Computed values

When a two-dimensional structure of MnFeBr4 (ΔL/L0 = +4% along the in-plane direction orthogonal to a shortest lattice vector, other dimensions clamped) is calculated with RPBE (remark: doubtful: it includes the strain energy of another functional's geometry), the elastic strain energy is -13.60 meV per atom.
When Au4NBr in P-43m is calculated with DFT-PBEsol, the heat of formation is 0.57 eV per atom.
We ran DFT-r2SCAN on In2GaAlO6 in P-6m2 (-2.25% biaxial (0001) strain at constant perpendicular cell length) and found that its me* is 0.28 m₀.
When LaAu2In in Fm-3m (on the lattice of TbAu2In) is calculated with DFT-PBEsol, the average distance from each atom to its closest neighbor is 2.987 Å and the average nearest-neighbor distance at the 8-coordinate La site is 2.987 Å.
When TiSi3O8 in P3 (in the GeSi3O8 lattice) is calculated with DFT-PBEsol, the calculated smallest valence-to-conduction band gap at the same k-point is 4.518 eV.
Experimentally, unstrained CuAlCl4 (P-42c) has an optical gap of 4.39 eV (powder, diffuse reflectance). We ran DFT-r2SCAN on CuAlCl4 in P2/m (uniaxial [100] strain of +2.4%) and found that its calculated energy band gap is 2.21 eV.
We ran DFT-PBEsol on HgZn3S2Se2 in P3m1 (remark: doubtful) and found that its εs is 12.4.
We ran DFT-PBEsol on K5AgSe3 in P-62m (+0.75% biaxial strain in the (0001) plane) and found that its elastic strain energy is 0.583 meV per atom and its ⟨σ∥⟩ (tension positive) is 0.374 GPa.
We ran DFT-PBE on PbB2GeO6 in R-3 and found that its atomic volume is 11.4 A^3/atom.
When BaMgTe4 in P21/c is calculated with DFT-PBEsol, the heat of formation is -0.75 eV per atom.
When Fe3O5 in Amm2 is calculated with MACE-MPA-0 (machine-learned potential) (remark: doubtful), the lowest optical phonon frequency at Γ (imaginary shown as negative) is 106.4 cm-1.
When Mn3CuF8 in P2/m is calculated with PBE+U, the magnetic moment is 0.33 Bohr magnetons per atom.